When AgMgCsS2 in Cmme is calculated with HSEsol, the calculated bandgap energy is 3.27 eV.

When CuCsS in Cmcm (+1.2% uniaxial strain along [010]) is calculated with HSE06, the calculated minimum vertical band gap is 2.692 eV.

We ran vdW-DF-cx on Sc3Cu2Al in P4/mmm (on the lattice of Ti3Cu2Al) and found that its average DOS within approximately ±0.2 eV of the Fermi level is 0.916 states/eV per atom.

We ran SevenNet-l3i5 (machine-learned potential) on SnGeSiO6 in P312 (-4.5% biaxial strain in the (0001) plane) and found that its atomic volume is 9.4 Å³/atom.

We ran PBEsol on CdHg2ZnTeS3 in Amm2 (+4.5% shear strain between [010] and [001]) (remark: without LO-TO splitting) and found that its top zone-centre optical mode is 288 1/cm.

When Ti2PtNiGe2 in R3m (+1% uniaxial strain along [0001]) is calculated with PBEsol (remark: without LO-TO splitting), the top zone-centre optical mode is 292 1/cm.

We ran PBEsol on γ-magnesium orthogermanate and found that its atomic volume is 10.1 Å³/atom. In experiments on it, the volume is 10.01 Å³/atom (diffraction).

We ran PBEsol on NaO2F2 in C2/m and found that its avg. NN distance at the Na site (6 neighbors) is 2.318 Å.

We ran r2SCAN on Hf2HgZnLa2As6 in Pm and found that its average DOS within approximately ±0.4 eV of the Fermi level is 0.127 states/eV per atom and its frequency of the highest optical mode at Γ in the computed cell is 228.3 1/cm.

We ran LDA on FeB-type hafnium monosilicide in Pnma and found that its average DOS within approximately ±0.2 eV of the Fermi level is 0.231 states/eV per atom.

When Na4KRb3S4 in I4mm is calculated with r2SCAN, the static relative permittivity is 8.0.

When Fe2AgIO6 in R3 is calculated with r2SCAN, the calculated minimum vertical band gap is 1.790 eV.

We ran OFR2 on InCuCoTi in F-43m and found that its E_f is -0.17 eV/atom.

We ran r2SCAN on Au3PdSc2 in P4mm and found that its ρ_calc is 12.13 g/cm^3, its mean nearest-neighbour distance is 2.840 Å, its a-axis lattice constant is 3.513 Å, its unit-cell parameter c is 8.728 Å and its avg. NN distance at the Sc site (10 neighbors) is 2.878 Å.

When Al3InAs4 in P3m1 is calculated with rev-vdW-DF2, the lowest q = 0 optical phonon frequency ν_opt (minus sign if imaginary) is 43.01 1/cm.

We ran LDA on Tl2H2I3Br in Fmm2 (-0.5% biaxial strain in the (001) plane) and found that its atomic volume is 28.3 Å³/atom.

When WZrN in P31m (on the lattice of TiWN) is calculated with r2SCAN, the average DOS within approximately ±0.2 eV of the Fermi level is 0.270 states/eV per atom.

When NiFe3Zr8 in P422 is calculated with HSE06, the E_f is 0.15 eV/atom.

We ran rev-vdW-DF2 on GaInZn2Sr in I4mm and found that its average DOS within approximately ±0.2 eV of the Fermi level is 0.348 states/eV per atom.

When Ir3Ca2Si in R-3m is calculated with SG4, the average DOS within approximately ±0.2 eV of the Fermi level is 0.667 states/eV per atom.

We ran r2SCAN+D3(BJ) on rutile GeO2 in P42/mnm (+1% uniaxial strain along [110]) and found that its atomic volume is 9.3 Å³/atom. Measurements on unstrained GeO2 (P42/mnm) find a volume of 9.22 Å³/atom (diffraction).

When RbF2 in I4/mmm (+3% uniaxial strain along [100], other dimensions held) is calculated with HSE06, the lowest q = 0 optical phonon frequency ν_opt (minus sign if imaginary) is -50.20 1/cm.

We ran WC on HgCaBr2 in R-3m and found that its elastic stiffness coefficient c44 is -3.14 GPa.

When Zn3CdS4 in P-43m is calculated with PBEsol, the E_f is -0.77 eV/atom.

We ran r2SCAN on BiSn2Cd2As3 in C2 and found that its atomic volume is 30.5 Å³/atom.

We ran MS-B86bl on famatinite-type Cu3AsSe4 (+1.5% shear strain between [110] and [001]) and found that its average DOS within approximately ±0.2 eV of the Fermi level is 0.263 states/eV per atom.

We ran r2SCAN+D3(BJ) on indium monosulfide (InS) in C2/m and found that its atomic volume is 26.5 Å³/atom. Experiment gives InS (Pnnm) a volume of 23.29 Å³/atom (diffraction).

When BiBa2K2Sb in P-4m2 (-1.5% biaxial strain in the (100) plane) is calculated with PBEsol, the atomic volume is 45.2 Å³/atom.

When AuHf4GeN2 in P-6m2 is calculated with HSE06, the calculated bandgap energy is 0.00 eV.

When ZnInNb4C2 in P-6m2 is calculated with PBEsol, the E_f is -0.47 eV/atom.

We ran r2SCAN on Au4HfSi in Cmmm and found that its atomic volume is 17.8 Å³/atom.

We ran PBEsol on InAl4PAs4 in R3m (+0.75% uniaxial strain along [0001]) and found that its strain energy is 0.494 meV/atom and its σ (uniaxial, tension positive) is 0.907 GPa.